Simulation summary

PBE gives cubic BaF2 (Fm-3m) (-1% biaxial strain in the (110) plane) a calculated direct gap E_g,dir of 6.679 eV. In experiments on unstrained BaF2 (Fm-3m), the smallest direct gap is 11.0 eV (far-UV reflectance).
r2SCAN+rVV10 predicts that BaPbTi2O6 (P4/mmm) has a calculated direct gap E_g,dir of 2.277 eV.
PBE0 gives ZrHf2O6 (Immm) a calculated direct gap E_g,dir of 5.969 eV.
HSE06@PBE predicts that ZnSnMg4O6 (P2/m) (external pressure of 4 GPa) has a calculated direct gap E_g,dir of 1.790 eV.
r2SCAN gives a 2D slab of HfSe2 (in the HfS2 lattice) a calculated direct gap E_g,dir of 1.683 eV.
PBE+D3 gives Bi3AsSeTe5 (Cm) (in the Bi3SbSeTe5 lattice) a calculated direct gap E_g,dir of 0.609 eV.
HSE06@PBE predicts that BiGaO4 (P3121) has a calculated direct gap E_g,dir of 2.434 eV.
MS2 gives MgGeN2 (P3m1) (-2.25% equibiaxial strain in (0001)) a calculated direct gap E_g,dir of 0.557 eV. When MgGeN2 (Pna21) is measured, the band gap is 4.28 eV (film, optical transmittance).
GW (G₀W₀@PBE) gives HfSiO4 (Cmmm) (external pressure of 5 GPa) a calculated direct gap E_g,dir of 3.816 eV.
WC predicts that SnHfSi2O8 (I-4m2) has a calculated direct gap E_g,dir of 2.844 eV.
GW (G₀W₀@PBE) gives zinc-blende AlP (+2.25% [110]/[001] shear strain) a calculated direct gap E_g,dir of 4.233 eV. Measurements on unstrained AlP (zincblende, F-43m) find a smallest direct gap of 3.62 eV (298 K).
PBE0 predicts that ScZnAlC2 (P-4m2) has a calculated direct gap E_g,dir of 2.184 eV.